1. RuWCN (#187), under an applied pressure of 9 GPa: DFT (r2SCAN) DOS near E<sub>F</sub> (about ±0.2 eV) 0.619 states/eV per atom
2. WMo (Cmmm), +3% biaxial strain in the (010) plane: DFT (r2SCAN) DOS near E<sub>F</sub> (about ±0.2 eV) 0.495 states/eV per atom, average Fermi velocity 8.304 10⁵ m/s
3. InN: SevenNet-0 (machine-learned potential) incompressibility 114 GPa [experimental value: bulk modulus 139 GPa (wurtzite, from measured elastic constants)]
4. CuAl2-type Ta<sub>2</sub>Ni (#140): MS2 DOS near E<sub>F</sub> (about ±0.2 eV) 0.967 states/eV per atom
5. TaMoSSe<sub>3</sub> (#156): PBE+D3(BJ) crystal density 7.606 g/cm³, mean nearest-neighbour distance 2.521 Å, a-axis lattice constant 3.319 Å, lattice constant c 12.49 Å, mean distance d<sub>avg</sub> of the 6 nearest atoms from the Ta site 2.575 Å
6. Ga<sub>5</sub>AlP<sub>5</sub>As (#8), under an applied pressure of 1.5 GPa: DFT (LDA) cell volume per atom 19.9 Å3/atom
7. K2ZrWO6 (P4/mmm), -2.4% biaxial strain in the (100) plane: PET-MAD-S 1.6 (machine-learned potential) strain energy 18.63 meV per atom, mean biaxial stress (tension positive) -9.898 GPa
8. LiAlS<sub>2</sub> (#156), constrained to the LiGaS<sub>2</sub> lattice: DFT (PBE) DOS near E<sub>F</sub> (about ±0.4 eV) 0.296 states/eV per atom
9. cubic PbTiO<sub>3</sub>: DFT (r2SCAN) cell volume per atom 12.2 Å3/atom [experimental value: PbTiO3 (P4mm): volume 12.66 Å³/atom (90 K, diffraction)]
10. Hf<sub>3</sub>ZrO<sub>8</sub> (#38), -1.5% (010) biaxial strain: PET-OMAD-S (machine-learned potential) cell volume per atom 10.7 Å3/atom
11. Sc2InN3 (C2/m), C2/m order with 50% unlike pairs: DFT (PBEsol) (remark: doubtful: it includes the strain energy of another functional's geometry) enthalpy of formation -1.31 eV per atom
12. InGaN2 (P3m1): DFT (PBE) incompressibility 139 GPa
13. Ta2AsP (P-6m2): DFT (PBEsol) DOS near E<sub>F</sub> (about ±0.2 eV) 0.158 states/eV per atom
14. HgCd<sub>2</sub>SeTe<sub>2</sub> (#44): Stillinger-Weber (force field) wavenumber of the lowest-lying optical phonon at the Brillouin zone centre (negative if imaginary) 54.88 cm-1
15. KSrCO<sub>3</sub>F (#187), +2% (11-20) biaxial strain: PBE0@PBE calculated minimum direct band gap 6.506 eV [experimental value: unstrained KSrCO3F (P-6m2): optical gap 6.36 eV (single crystal, UV transmission cut-off wavelength)]
16. TlAu3O2 (P-3m1): MS2 (remark: doubtful: it includes the strain energy of another functional's geometry) enthalpy of formation 0.14 eV per atom
17. Co (#225), +1% (110) biaxial strain: DFT (PBE) magnetization M 1.63 μB per atom [experimental value: unstrained Co (fcc, Fm-3m): saturation moment per atom 1.75 μB (0 K)]
18. Ge<sub>4</sub>P<sub>2</sub>BrI (#8): DFT (PBEsol) cell volume per atom 22.5 Å3/atom
19. α-Y, uniaxial strain ∥ [11-20]: +0.75%: DFT (LDA) (remark: without LO-TO splitting) highest Γ-point phonon frequency 154 cm-1
20. GaTaCGe (#160): PET-OMAD-S (machine-learned potential) enthalpy of formation 0.29 eV per atom
21. HfNb<sub>2</sub>VC<sub>4</sub> (#160), +0.5% (0001) biaxial strain: DFT (PBE) a-axis lattice constant 3.167 Å, lattice constant c 30.61 Å, crystal density 8.682 g/cm³, mean nearest-neighbour distance 2.211 Å, minimum distance from Nb to its nearest neighbors 2.229 Å, maximum distance from Nb to its first-shell neighbors 2.248 Å
22. As<sub>2</sub>Te<sub>3</sub> (#12), uniaxial strain ∥ [100]: +1.6%: PBE+D3(BJ) a-axis lattice constant 14.30 Å, lattice parameter b 4.028 Å, lattice constant c 9.688 Å, crystal density 6.373 g/cm³, mean nearest-neighbour distance 2.746 Å, minimum distance from Te to its nearest neighbors 2.680 Å [experimental value: As2Te3 (C2/m): a = 14.4 Å (300 K, on the paper's own axes); unstrained As2Te3 (monoclinic, C2/m): density 6.25 g/cm³]
23. MnPS<sub>3</sub> (#12), uniaxial strain ∥ [010]: +1.5%: rev-vdW-DF2 largest local magnetic moment (spin contribution) 4.164 μB, strain energy 1.077 meV per atom, uniaxial stress (+ tensile, − compressive) 1.255 GPa [experimental value: unstrained MnPS3 (C2/m): ordered moment 4.43 μB (for Mn, by neutron diffraction)]
24. LaBrCl<sub>2</sub> (#6): DFT (PBEsol) minimum distance from La to its nearest neighbors 2.905 Å, maximum distance from La to its first-shell neighbors 3.104 Å
25. Fe<sub>6</sub>TeSe<sub>5</sub> (#146): DFT (r2SCAN) cell volume per atom 18.4 Å3/atom
26. zircon-type ScPO4 (I41/amd), -1.5% uniaxial strain along [110]: DFT (PBE) calculated minimum direct band gap 4.963 eV
27. Cd<sub>5</sub>S<sub>2</sub>Se<sub>2</sub>Te (#119): DFT (PBEsol) incompressibility 53 GPa
28. Sr2RuSnO6 (No. 123): DFT (PBE) cell volume per atom 13.2 Å3/atom
29. Co<sub>2</sub>Ni<sub>2</sub>GeSi<sub>3</sub> (#6), uniaxial strain ∥ [001]: -2%: DFT (PBEsol) DOS near E<sub>F</sub> (about ±0.2 eV) 0.332 states/eV per atom, strain energy 2.420 meV per atom, uniaxial stress (+ tensile, − compressive) -3.158 GPa
30. Ta<sub>3</sub>VS<sub>10</sub> (#38): DFT (r2SCAN) (remark: doubtful) electron band mass 2.20 m₀
31. SrZnH<sub>2</sub>F<sub>2</sub> (#65): PET-MAD-S 1.6+D3(BJ) (machine-learned potential) cell volume per atom 14.4 Å3/atom
32. Ni2In-type Rb<sub>2</sub>S: hybrid DFT (HSE06) calculated energy band gap 3.17 eV